Simulation summary

At the RPA on RPBE's orbitals, for r2SCAN+rVV10's lowest face level, HgCd2 (space group I4/mmm, tetragonal) shows a surface energy γ (RPA) of 0.52 J m⁻².

According to r2SCAN, against HSE06's band edges, In at the Hf position in Hf2(CN2)N2 (space group P-3m1, trigonal) has a donor energy level below the bottom of the conduction band of 3.09 eV, an acceptor transition level relative to the valence band maximum of 0.76 eV, a trap depth of the deepest defect level, relative to the nearest band edge of 0.76 eV, a peak emission energy Eem of the defect of 1.99 eV and a classical barrier for nonradiative carrier capture of 1.25 eV.

According to BEEF-vdW, NdNiGa2 (space group Cmmm) has a cell volume per atom of 20 A^3/atom. When it is measured, the volume is 19.02 Å³/atom (diffraction).

At the r2SCAN+rVV10 level, Pd4AuIn (space group P4/mmm, tetragonal) shows a mass density of 12.91 g/cc, a decomposition energy (negative if stable) of 17 meV atom⁻¹, a cohesive energy of the solid of 4.40 eV per atom and a DOS at EF of 0.63 per eV per atom.

At the r2SCAN meta-GGA level, PbErCuSe3 (space group Pnma, orthorhombic) shows a ΔEf of -1.2 eV per atom.

At the r2SCAN+U ΔSCF level, LiSr4Si4N8F (space group P4nc, tetragonal) shows a Stokes shift of the Ce³⁺ emission of 0.57 eV.

At the r2SCAN meta-GGA level, the (111) surface of InGa3N4 (space group P-43m) (remark: may be polar) shows a surface energy of 2.1 J m⁻².

According to HSE06 hybrid DFT, LiInSnSe4 (space group I-4) has a computed band gap of 2.3 eV.

According to the study of a defect in DD-RSH-CAM (in r2SCAN+rVV10's lattice), Fe at the B position in hexagonal BN has an EC − ED (DD-RSH-CAM) of 6.32 eV, a defect acceptor level above the VBM (DD-RSH-CAM) of 4.53 eV and a DD-RSH-CAM energy separation between the deepest defect level and the nearer of the VBM and CBM of 2.21 eV.

According to HSE06 hybrid DFT, CdInPS (space group R3m, rhombohedral) has a computed Eg (direct) of 1.58 eV and a computed E_gap with SO coupling of 1.54 eV.

According to r2SCAN meta-GGA, the (0001) surface of Hf2Al4C5 (space group R-3m) (remark: on (0001), next to Al and C) has a dissociative adsorption barrier of gas-phase H2 (r2SCAN) of 0.824 eV, a r2SCAN dissociative adsorption energy of H2 (adjacent fragments) of 0.35 eV and an ETS for H2 dissociation in r2SCAN of 0.82 eV.

At the r2SCAN meta-GGA level, Ti2Ni3Rh3 (space group Pmmm, orthorhombic) shows a cell volume per atom of 13 A^3/atom.

According to r2SCAN+rVV10, PbSi3 (space group P-4m2) has a cell volume per atom of 24 A^3/atom.

At the r2SCAN+U+rVV10 level, TiV2O4 (space group P-1, triclinic) shows a shear modulus of 92 GPa and an elastic modulus of 233 GPa.

According to the study of a defect (r2SCAN+rVV10, against HSE06's band edges), B on C's site in C6H12O (space group Pc) has a defect formation energy at mid-gap under the most favorable growth conditions of 3.29 eV.

At the r2SCAN+rVV10 level, Dy3SnSe2 (space group Immm, orthorhombic) shows a cell volume per atom of 25 A^3/atom.

According to r2SCAN meta-GGA, Y3InO6 (space group Ia-3, cubic) has a net magnetization of 0.0 Bohr magnetons per atom.

At the G0W0 with spin-orbit coupling level, spinel CdSc2Se4 shows a computed band gap of 1.7 eV.

At the r2SCAN meta-GGA level, Hf2N2S (space group P-3m1, trigonal) shows a compression modulus of 178 GPa.

According to r2SCAN+rVV10, Pb2Bi2Te5 (space group P-3m1, trigonal) has a cell volume per atom of 35 A^3/atom.

According to r2SCAN+rVV10, KCuTe (space group P4/nmm, tetragonal) has a net magnetization of 0.0 Bohr magnetons per atom.

At the r2SCAN+rVV10 level, Li2Mg3Si2 (space group R3m, rhombohedral) shows an E_form of the lowest-energy stoichiometric antisite pair of -0.21 eV.

At the HSE06 hybrid DFT level, BaMg2Bi2 (space group P-3m1, trigonal) (carriers: holes) shows a smallest principal hole effective mass (HSE06) of 0.19 m₀, a maximum effective mass of holes over all directions with the HSE06 hybrid functional of 0.40 m₀, an assured valence-band density of states effective mass at the HSE06 level of 0.22 m₀, a Nv*K* for holes (HSE06) of 0.9, an assured Nv*K* for holes (HSE06) of 0.9 and a smallest HSE06 direct gap between the top two valence bands near the band edge of 0.07 eV.

According to r2SCAN meta-GGA, Pt15RuSe16 (space group Fmmm, orthorhombic) has a compression modulus of 115 GPa.